Simulation summary

When Y6Ir5Au (Cmmm) is calculated with r²SCAN, the volume is 20 Å³/atom.
When needle-like SrHfSe3 is calculated with r²SCAN+rVV10, the volume is 25 Å³/atom.
When C1 Cr1 Ru2 Sc1 (P4/mmm, no. 123) is calculated with r²SCAN, the volume is 13 Å³/atom.
We ran r²SCAN+rVV10 on CsLiMnSe2 (I-4m2) and found that its volume is 26 Å³/atom.
When Al1 Ir1 Mn1 O6 (P-31c, no. 163) is calculated with r²SCAN+U, the volume is 10 Å³/atom.
We ran r²SCAN+U+rVV10 on RbVBr3 (P63cm) and found that its volume is 30 Å³/atom. Experimentally, it has a volume of 29.30 Å³/atom (diffraction).
We ran r²SCAN+U on Ce1 Nb2 O8 Rb3 (P-3m1, no. 164) and found that its volume is 20 Å³/atom.
When Al3 Hf3 Ni1 Si2 (P-62m, no. 189) is calculated with r²SCAN, the volume is 16 Å³/atom.
We ran r²SCAN on Fe1 O1 Se1 Sr1 (Cmc21, no. 36) and found that its volume is 21 Å³/atom.
When Rh12 Sn7 Sr2 (P-6, no. 174) is calculated with r²SCAN, the volume is 19 Å³/atom.
We ran r²SCAN on B2 Dy1 Ir2 (Fddd, no. 70) and found that its volume is 14 Å³/atom.
When KNa2SnF8 (P2/m) is calculated with r²SCAN, the volume is 16 Å³/atom.
We ran r²SCAN on ScHf2Ni4Ge2Si2 (Immm) and found that its volume is 14 Å³/atom.
We ran r²SCAN on La1 Na5 O16 W4 (I41/a, no. 88) and found that its volume is 15 Å³/atom. When La1 Na5 O16 W4 (I41/a) is measured, the volume is 15.02 Å³/atom (300 K, diffraction).
We ran r²SCAN on Ca3 Ge3 Zn1 (C2/m, no. 12) and found that its volume is 23 Å³/atom.
When Ge3 La1 Mo1 (P63/mmc, no. 194) is calculated with r²SCAN, the volume is 20 Å³/atom.